DFT results

L12 TiPd₃, -2% biaxial strain in the (111) plane; MEAM (force field); volume: 14.6 A^3/atom [experimental value: unstrained TiPd3 (Pm-3m): volume = 13.94 Å³/atom (diffraction)]
BaAu₂Al₂ (P4/nmm, no. 129), at 0.5 GPa; DFT (r2SCAN); electronic density of states near the Fermi level (within about 0.2 eV): 0.572 states/eV per atom
W₂CoPtNi₂ (P4mm, no. 99); DFT (LDA) (remark: without LO-TO splitting); ω_max(Γ): 253 1/cm
PdCo2PtGe2 (Amm2), at 3 GPa; DFT (r2SCAN); magnetic moment: 0.00 Bohr magnetons per atom
Ba₄GeTeIBr (Imma, no. 74), Imma order with 50% unlike pairs; SevenNet-l3i5 (machine-learned potential); volume: 43.7 A^3/atom
ScPt₆Cd (P4/mmm, no. 123); DFT (r2SCAN); second-order elastic constant C33: 290.1 GPa; second-order elastic constant C44: 96.30 GPa; VRH Poisson's ratio: 0.334; longitudinal acoustic velocity (polycrystalline average): 4.295 km/s; aggregate shear-wave velocity V_S: 2.144 km/s; Θ_D (elastic): 284.9 K
Cu8GaGe2 (Immm); DFT (r2SCAN); Θ_D (elastic): 314.4 K
Nb6V (R-3), +0.75% biaxial strain in the (0001) plane; MACE-MPA-0 (machine-learned potential); volume: 17.7 A^3/atom
Li₃NiO₂ (P4₂/mnm, no. 136); hybrid DFT (HSE06); calculated band gap E_g: 3.54 eV
Ta₃NbO₁₀ (Cm, no. 8), +1.6% biaxial strain in the (001) plane; vdW-DF-cx (remark: doubtful); conduction-band effective mass: 0.41 m_e
Cr₃Si (Fm3̄m, no. 225); optB86b-vdW; lowest optical-branch frequency at the BZ center (negative for an imaginary mode): 178.6 1/cm
Bi₂InS₄I (C2/m, no. 12), +3% biaxial strain in the (001) plane, other dimensions held; DFT-PBEsol; hole eff. mass (directional harmonic avg.): 0.822 m_e; energy relative to the unstrained structure: 13.11 meV/atom; average in-plane stress (σ_xx + σ_yy)/2 (tensile > 0): 2.514 GPa